formula  symmetry  case  functional  remark  result  measured
orthorhombic CaRhIn2  Cmcm  -  DFT-r2SCAN  -  volume per atom 22.2 Å³/atom  -
tetragonal YZr2N3  I4/mmm  -  DFT-r2SCAN  -  mass density 6.75 g cm⁻³; signed distance to the hull of all other phases (positive above) 48 meV/atom; cohesive energy of the solid 6.90 eV atom⁻¹; density of states at the Fermi energy 0.25 per eV per atom  -
BP  P63/mmc  -  an independent-particle absorption spectrum (r2SCAN, shifted to HSE06's gap)  -  computed absorption onset relative to the band gap 0.13 eV; Δn(589 nm) 1.963; optical constant n at 589 nm 3.03  BP (F-43m): refractive index 2.98 (single crystal, Brewster angle at 778 nm)
MgCdTeSe  R3m  -  r2SCAN+rVV10  -  lattice contribution to the thermal conductivity along a at 300 K (Boltzmann transport, r2SCAN functional) 7.02 W/m-K; lattice thermal conductivity along the b axis at 300 K (BTE, r2SCAN) 7.02 W/m-K; phonon thermal conductivity along the c axis at 300 K from r2SCAN Boltzmann transport calculations 5.61 W/m-K; phonon MFP at 50% of cumulative κ_L at 300 K from the Boltzmann transport equation with r2SCAN 48.5 nm; isotopically pure average lattice thermal conductivity at 300 K (r2SCAN, BTE) 6.74 W/m-K; Γ_4ph/Γ_total of heat-carrying phonons at 300 K (r2SCAN, BTE) 24.3 %  -
Ca4GeSi  Cmmm  (130) surface  DFT-r2SCAN  perhaps lowered by a distortion  surface energy γ 0.59 J/m2  -
cubic gold diantimonide (AuSb2)  Pa-3  -  r2SCAN+rVV10, from the Fermi surface  -  average plasma frequency ω_p 4.96 eV  -
hexagonal Nb2B2C  P-6m2  -  r2SCAN with the coupling to phonons  -  electronic heat capacity coefficient γ_el (r2SCAN functional) 6.05 mJ/(mol K²)  -
monoclinic Na2InAlSn4(011)  P21  -  r2SCAN+rVV10  may be polar  surface energy γ 0.69 J/m2  -
hexagonal IrSCl  P63mc  -  vdW-DF-cx  -  volume per atom 19.6 Å³/atom  -
triclinic ZnMo3Te4  P-1  -  r2SCANh  with spin-orbit coupling  signed distance to the hull of all other phases (positive above) 51 meV/atom  -
trigonal Ca3Mg2Al4Si4P2  P-3m1  -  DFT-r2SCAN  -  magnetic moment per atom 0.00 μB/atom  -
Sn5TeS4  Cmc21  temperature: 600, bands: hse06, carriers: holes, doping: 19  phonons at Γ and the response to a field (r2SCAN)  -  static dielectric constant used in AMSET 22.2; effective POP energy 26 meV  -